Crystal; Space group; System; Theory; Remark; Computed lowest direct bandgap [eV]; expt.
ordered Sc₀.₇₅Ga₀.₂₅N; Cmmm; -; PBEsol; -; 0.416; -
lead(II) titanate (PbTiO₃); R3m; uniaxial [0001] strain of +1%; PBE; -; 2.625; -
LaCuS₂; P2₁/c; pressurized to 4 GPa; B3LYP; -; 2.636; -
ordered Mg₀.₅Zn₀.₅Se; R3̄m; uniaxial [0001] strain of +1%; HSE06@PBE; -; 1.442; -
Al2CS; R3m; -; r²SCAN; -; 2.180; -
W2Mo2SeSTe6; Pm; -; HSE06; -; 1.233; -
orthorhombic perovskite barium metatitanate; -; -; HSE06; -; 4.406; BaTiO3 (tetragonal, P4mm): smallest direct gap 3.05 eV (single crystal, 298 K, from k^2 extrapolation, optical absorption edge)
Ti₄O₇Te; Pmm2; -; PBE; doubtful: the gap is so narrow that the bands may be crossed or inverted; 0.217; -
hafnium(IV) oxide (HfO₂); P4₂/nmc; ε_biax = -3% in the (001) plane, all other strains zero; rSCAN; -; 5.374; unstrained HfO2 (monoclinic, P21/c): smallest direct gap 5.61 eV (powder, 300 K, diffuse reflectance)
SiCO4; Cmmm; -; GW (G0W0@PBE); -; 4.112; -
ordered Sr₀.₅Ca₀.₅ZrO₃; I4̄2m; uniaxial [001] strain of +1%; PBEsol; -; 3.734; -
HfSnSSe₃; P3m1; ε_biax = +2% in the (0001) plane, all other strains zero; PBE0; -; 2.622; -
orthorhombic InS; Pnnm; +1.5% shear strain between [100] and [001]; PBEsol; -; 1.478; unstrained InS (orthorhombic, Pnnm): smallest direct gap 2.58 eV (single crystal, 10 K, optical absorption)
ordered Sb₂Se₂.₅S₀.₅; -; two-dimensional (2D) nanosheet, uniaxially strained in-plane by +0.8%, normal to a shortest lattice vector; PBE0@PBE; -; 2.284; -
KFeSe₂; C2/c; ε_biax = +2% in the (001) plane, all other strains zero; PBEsol; -; 0.558; -
pyrargyrite Ag3SbS3; R3c; -2.4% biaxial strain in the (0001) plane, other dimensions held; PW91; -; 0.737; -
In₃PSb₂; I4̄m2; ε_biax = +1.5% in the (001) plane, all other strains zero; B3LYP; -; 0.292; -
cubic perovskite lanthanum aluminium oxide; -; +2% (001) biaxial strain; revPBE; -; 3.408; unstrained LaAlO3 (perovskite, R-3c): band gap 5.6 eV
Rb₂HgF₄; I4/mmm; pressurized to 2 GPa; PBEsol; -; 3.381; -
SnS2; Fd-3m; -; PBE; -; 1.264; SnS2 (P-3m1): smallest direct gap 2.88 eV (optical measurement)
ordered Al₀.₂₅In₀.₇₅N; P4̄3m; -; HSEsol; -; 1.388; -
2H-carborundum; P6₃mc; +0.5% (0001) biaxial strain; GW (G0W0@LDA); -; 4.890; unstrained SiC (3C, F-43m): smallest direct gap 5.8 eV (X5v-X1c critical point transition, assigned with band calculation, reflectivity)
Ba4HfZr3O12; Im-3m; -1% biaxial strain in the (001) plane; HSE06@PBE; -; 5.213; -
GaAlO3; R3m; -; rSCAN; -; 3.398; GaAlO3 (alloy, R-3c): band gap 6.45 eV (film, XPS energy-loss onset)
Sr₂ZrPbO₆; P4mm; -; GW (G0W0@PBEsol); -; 2.000; -
ordered In₀.₅Al₀.₅Sb; F4̄3m; -; PBEsol; -; 0.467; -
InF3; R-3c; at 8 GPa; PBE0@PBE; -; 7.313; InF3 (R-3c) at ambient pressure: band gap 8.2 eV
Li3AgCl3Br; I4mm; +2% uniaxial strain along [110]; HSE06@PBE; -; 4.811; -
InAlP2; P3m1; -; GW (G0W0@LDA); -; 2.117; Al0.5In0.5P (alloy, F-43m): smallest direct gap 2.69 eV (film, 5 K)
BaPbTi₂O₆; P4/mmm; -; HSE06; -; 3.144; -
anhydrous lithium hydroxide (LiOH); P4/nmm; uniaxial [110] strain of -1.6%; PBE0@PBE; -; 6.940; -
MgScS2I; I-4m2; -; WC; -; 2.132; -